Calculated properties

When In3Mg5 (Cmmm) is calculated with r2SCAN, the volume per atom is 22.5 Å³ per atom.
When V2Nb5Ti5 (C2/m) is calculated with r2SCAN, the volume per atom is 17.1 Å³ per atom.
We ran r2SCAN on half-Heusler BiRhTi and found that its volume per atom is 20.2 Å³ per atom.
When half-Heusler CoTiSb (F-43m) is calculated with r2SCAN, the volume per atom is 16.7 Å³ per atom.
When La2RhN3 (Immm) is calculated with r2SCAN, the volume per atom is 15.4 Å³ per atom.
We ran r2SCAN+rVV10 on Np2LiK2S6 (C2/m) and found that its volume per atom is 27.0 Å³ per atom.
We ran r2SCAN on CuNi8Ca3 (R3m) and found that its volume per atom is 14.1 Å³ per atom.
We ran r2SCAN on Fe9Nb2Hf (R-3m) and found that its volume per atom is 13.5 Å³ per atom.
We ran r2SCAN+rVV10 on ScHBr2 (R3m) and found that its volume per atom is 19.3 Å³ per atom.
When C12H12Br2CdN2 (C2/c) is calculated with r2SCAN+rVV10, the volume per atom is 11.1 Å³ per atom.
We ran r2SCAN+U on Na2Fe(HPO3)2 (Pnma) and found that its volume per atom is 11.7 Å³ per atom. Experiment gives it a volume of 11.67 Å³/atom (diffraction).
When CrV12 (R-3m) is calculated with r2SCAN, the volume per atom is 13.7 Å³ per atom.